DFT results

DFT (PBEsol) predicts that CdLi2SiSeS2Te (space group P1) has a hole effective mass (harmonic mean over directions) of 0.937 mₑ, a G_VRH of 15.76 GPa, a Hill Young's modulus EH of 41.67 GPa, a frequency of the highest optical mode at Γ in the computed cell of 506.7 cm^-1, an excess enthalpy over a mechanical mixture of Cm Li2CdSiSe3Te and Cm Li2CdSiS3Te of -3.226 meV atom⁻¹ and a νH of 0.322.
DFT (PBEsol) gives Hf2SiN (space group P63/mmc) a lowest zone-centre optic mode frequency (negative when imaginary) of 68.61 cm^-1.
DFT (r2SCAN) predicts that AuCaAs (space group P-6m2) has a mean density of states in a window of roughly ±0.2 eV centred on EF of 0.235 states/eV per atom and a Fermi-surface average of vF of 4.455 10⁵ m/s.
DFT (r2SCAN) predicts that Ag2CaGe (space group R-3m) has a cell volume per atom of 21.7 Å³/atom.
r²SCAN+SOC predicts that Sn2Pd (space group Fm-3m) has a cell volume per atom of 22.7 Å³/atom. Experiment gives Sn2Pd (I41/acd) a volume of 21.37 Å³/atom (diffraction).
DFT (PBEsol) predicts that CsBaGaCl6 (space group P312) has a G_VRH of 4.08 GPa, a Hill Young's modulus EH of 11.06 GPa, an elastic tensor component C11 of 25.20 GPa, an elastic tensor component C12 of 18.20 GPa and an elastic tensor component C13 of 8.59 GPa.
hybrid DFT (HSE06) predicts that TlNaCdO2 (space group C2/m) (remark: without LO-TO splitting) has an ω_max(Γ) of 511 cm^-1.
DFT (PBEsol) gives AgAlS2 (space group P3m1) (+1% biaxial strain in the (10-10) plane) a cell volume per atom of 18.1 Å³/atom. In experiments on unstrained AgAlS2 (P3m1), the volume is 18.14 Å³/atom (diffraction).
DFT (PBEsol) gives Ag2H6As2IBr (space group Pm) a cell volume per atom of 18.0 Å³/atom.
hybrid DFT (HSE06) gives Cu2BeSiTe4 (space group I-42m) a cell volume per atom of 25.2 Å³/atom.
LDA (VWN) predicts that Ru4RhPt (space group P-6m2) has a calculated bandgap of 0.00 eV.
hybrid DFT (HSE06) gives Al2Pt2VTa (space group P-4m2) a calculated bandgap of 0.52 eV.
DFT (PBEsol) predicts that In3Cu3SiSe8 (space group P-4) has a ΔEf of -0.40 eV per atom.
DFT (PBEsol) gives Al2NiTa (space group P4/mmm) a cell volume per atom of 14.0 Å³/atom.
PET-OMat-S (machine-learned potential) predicts that YScIn2N4 (space group R3m) (-2% uniaxial strain along [0001]) has a total energy per atom referenced to zero strain of 4.561 meV atom⁻¹ and a stress along the uniaxial loading direction (positive for tension) of -5.492 GPa.
DFT (r2SCAN) gives Sc2SbO2 (space group I4/mmm) a mean density of states in a window of roughly ±0.2 eV centred on EF of 0.113 states/eV per atom, a direction-averaged Drude plasma frequency of 5.208 eV, a basal-plane Drude plasma energy ħω_p of 6.371 eV, a c-axis unscreened plasma energy of 0.448 eV, a direction-averaged ρλ of 22.20 10⁻¹⁶ Ω m² and a basal-plane ρλ of 14.84 10⁻¹⁶ Ω m².
WC gives PbB2Se2S2 (space group C2) an excess enthalpy over a mechanical mixture of I422 PbB2Se4 and I422 PbB2S4 of 4.764 meV atom⁻¹.
DFT (r2SCAN) gives K2HgSiSe4 (space group I-42m) (+1.2% uniaxial strain along [001]) a lowest zone-centre optic mode frequency (negative when imaginary) of 33.85 cm^-1, a one-third of the trace of the high-frequency dielectric tensor of 5.199, a zero-frequency electronic refractive index (directional average) of 2.280 and a refractive index difference ne − no of 0.464.
DFT (PBEsol) predicts that Ni2Rh4Ti2B (space group I4/mmm) has a calculated bandgap of 0.00 eV.
hybrid DFT (HSE06) predicts that TiMn2CdO6 (space group R3) has a cell volume per atom of 10.9 Å³/atom.
DD-r²SCANH gives AlInN2 (space group R3m) a calculated lowest direct bandgap of 2.041 eV. Experiment gives Al0.5In0.5N (alloy, wurtzite, P63mc) an optical gap of 2.56 eV (film, sputtered on sapphire, degenerate n-type 10^20-10^21 cm-3, Burstein-Moss shifted).
DFT (r2SCAN) gives Pt4InSn7 (space group P-43m) (remark: doubtful) a mean density of states in a window of roughly ±0.4 eV centred on EF of 0.343 states/eV per atom and an excess enthalpy over a mechanical mixture of Fm-3m PtSn2 and Fm-3m PtIn2 of -22.64 meV atom⁻¹.
optB88-vdW predicts that CdCa2Te2S (space group Immm) has a me* of 0.62 mₑ.
hybrid DFT (HSE06) gives Al4AsSe3 (space group I4/mmm) a cell volume per atom of 19.3 Å³/atom.